First-principles data

At the PBE level, Cd$_2$SbBr (space group P3m1, #156) shows a mean atomic volume of 37.2 Å^3/atom. At the PBEsol level, MgS (space group P6$_3$mc, #186) (at p = 6 GPa) shows a mean atomic volume of 20.7 Å^3/atom. Measurements on MgS (Fm-3m) at ambient pressure find a volume of 17.61 Å³/atom (diffraction). At the PET-OMAD-S+D3(BJ) (machine-learned potential) level, GaIn$_3$Se$_3$S (space group P3m1, #156) (under biaxial strain of -1% in the (0001) plane) shows a mean atomic volume of 25.3 Å^3/atom. At the WC level, rock-salt CaS (+1% strain applied along the [001] axis) (remark: doubtful: it includes the strain energy of another functional's geometry) shows a strain energy per atom of 2.263 meV per atom. At the MACE-MPA-0 (machine-learned potential) level, TiSiO$_4$ (space group I4$_1$md, #109) shows a ΔH$_f$ of -2.92 eV/atom. According to LDA, CoPd$_3$ (space group C2/c, #15) has a D(E) averaged from about 0.2 eV below to about 0.2 eV above E$_F$ of 1.212 states/eV per atom, a spin polarisation of the electronic states near the Fermi level of -65.39 % and a largest atomic spin magnetic moment of 1.972 μB. Experimentally, CoPd3 (phase not stated) has an ordered moment of 2 μB (for Co, neutron diffraction). At the PBEsol level, NiZnGe2 (space group P-3m1) shows a Debye temperature Θ$_D$ from the average sound velocity of 317.9 K. According to PBE, Ga$_3$Lu (space group Pm$\bar{3}$m, #221) (+1.5% strain applied along the [111] axis) has an a-axis length of 4.227 Å, a mass per unit volume of 8.449 g/cm^3, a mean distance to the closest neighbouring atom of 2.971 Å, a smallest first-neighbour distance of gallium of 2.971 Å, a maximum first-shell bond length around gallium of 3.007 Å and an average transverse strain of -0.322 %. Measurements on unstrained Ga3Lu (cubic AuCu3-type, Pm-3m) find a = 4.19 Å (powder X-ray diffraction).